DFT results

Co1 Ir1 W2 (#139) by r2SCAN meta-GGA -> phonon contribution to the basal-plane electrical resistivity at room temperature 7.899 micro-ohm cm, e-ph resistivity at room temperature (I ∥ c) 8.793 micro-ohm cm, electron-phonon coupling strength λ 0.324, electron mean free path (EMFP) at room temperature 11.67 nm
C1 Hf2 N1 (#194) by DFT (PBEsol) -> phonon contribution to the basal-plane electrical resistivity at room temperature 34.80 micro-ohm cm, e-ph resistivity at room temperature (I ∥ c) 36.06 micro-ohm cm, electron-phonon coupling strength λ 0.699, electron mean free path (EMFP) at room temperature 3.666 nm
Mg7 Sn1 (#187) by DFT (PBEsol) -> phonon contribution to the basal-plane electrical resistivity at room temperature 15.20 micro-ohm cm, e-ph resistivity at room temperature (I ∥ c) 11.88 micro-ohm cm, electron-phonon coupling strength λ 0.459, electron mean free path (EMFP) at room temperature 9.243 nm
In1 Ni3 Si2 (#191) by r2SCAN meta-GGA -> phonon contribution to the basal-plane electrical resistivity at room temperature 27.13 micro-ohm cm, e-ph resistivity at room temperature (I ∥ c) 9.684 micro-ohm cm, electron-phonon coupling strength λ 0.358, electron mean free path (EMFP) at room temperature 9.560 nm
Cu1 Ge1 Hf1 Si1 (#129) by r2SCAN meta-GGA -> phonon contribution to the basal-plane electrical resistivity at room temperature 16.36 micro-ohm cm, e-ph resistivity at room temperature (I ∥ c) 31.02 micro-ohm cm, electron-phonon coupling strength λ 0.431, electron mean free path (EMFP) at room temperature 7.582 nm
B4 Sc1 Ta1 (#191), constrained to the ScVB4 lattice by DFT (PBEsol) -> phonon contribution to the basal-plane electrical resistivity at room temperature 5.183 micro-ohm cm, e-ph resistivity at room temperature (I ∥ c) 9.165 micro-ohm cm, electron-phonon coupling strength λ 0.172, electron mean free path (EMFP) at room temperature 34.39 nm
Ag1 Mg1 Zn1 (#107), constrained to the MgRhZn lattice by r2SCAN meta-GGA -> phonon contribution to the basal-plane electrical resistivity at room temperature 3.927 micro-ohm cm, e-ph resistivity at room temperature (I ∥ c) 5.629 micro-ohm cm, electron-phonon coupling strength λ 0.220, electron mean free path (EMFP) at room temperature 24.00 nm
BaZrCu (P4/nmm), on the lattice of BaZrPt by r2SCAN meta-GGA -> phonon contribution to the basal-plane electrical resistivity at room temperature 96.91 micro-ohm cm, e-ph resistivity at room temperature (I ∥ c) 219.4 micro-ohm cm, electron-phonon coupling strength λ 0.977, electron mean free path (EMFP) at room temperature 1.589 nm
D022 NbNi3 by DFT (PBEsol) -> phonon contribution to the basal-plane electrical resistivity at room temperature 9.071 micro-ohm cm, e-ph resistivity at room temperature (I ∥ c) 16.95 micro-ohm cm, electron-phonon coupling strength λ 0.168, electron mean free path (EMFP) at room temperature 13.20 nm
Ba2Ag (R-3m) by r2SCAN meta-GGA -> phonon contribution to the basal-plane electrical resistivity at room temperature 74.06 micro-ohm cm, e-ph resistivity at room temperature (I ∥ c) 55.08 micro-ohm cm, electron-phonon coupling strength λ 0.463, electron mean free path (EMFP) at room temperature 3.985 nm
Mo1 Ru1 Ta1 Ti1 (#99) by r2SCAN meta-GGA -> phonon contribution to the basal-plane electrical resistivity at room temperature 12.19 micro-ohm cm, e-ph resistivity at room temperature (I ∥ c) 16.52 micro-ohm cm, electron-phonon coupling strength λ 0.459, electron mean free path (EMFP) at room temperature 8.322 nm
silicon phosphide (#107), constrained to the GeP lattice by DFT (PBEsol) -> phonon contribution to the basal-plane electrical resistivity at room temperature 5.611 micro-ohm cm, e-ph resistivity at room temperature (I ∥ c) 34.69 micro-ohm cm, electron-phonon coupling strength λ 0.415, electron mean free path (EMFP) at room temperature 15.45 nm
TiW2N3 (R32) by r2SCAN meta-GGA -> phonon contribution to the basal-plane electrical resistivity at room temperature 23.74 micro-ohm cm, e-ph resistivity at room temperature (I ∥ c) 31.67 micro-ohm cm, electron-phonon coupling strength λ 0.503, electron mean free path (EMFP) at room temperature 5.372 nm
Hf1 Pt1 Rh1 (#194) by r2SCAN meta-GGA -> phonon contribution to the basal-plane electrical resistivity at room temperature 47.79 micro-ohm cm, e-ph resistivity at room temperature (I ∥ c) 39.75 micro-ohm cm, electron-phonon coupling strength λ 0.557, electron mean free path (EMFP) at room temperature 4.089 nm
zirconium monoarsenide (#160) by DFT (PBEsol) (remark: doubtful) -> phonon contribution to the basal-plane electrical resistivity at room temperature 36.01 micro-ohm cm, e-ph resistivity at room temperature (I ∥ c) 71.04 micro-ohm cm, electron-phonon coupling strength λ 0.127, electron mean free path (EMFP) at room temperature 11.71 nm [measured: ZrAs (P63/mmc): resistivity 393 μΩ cm (powder, 300 K, four-lead)]
Ir1 Pd1 Zr6 (#139), constrained to the Ti6IrPd lattice by DFT (PBEsol) -> phonon contribution to the basal-plane electrical resistivity at room temperature 21.46 micro-ohm cm, e-ph resistivity at room temperature (I ∥ c) 42.07 micro-ohm cm, electron-phonon coupling strength λ 0.768, electron mean free path (EMFP) at room temperature 3.929 nm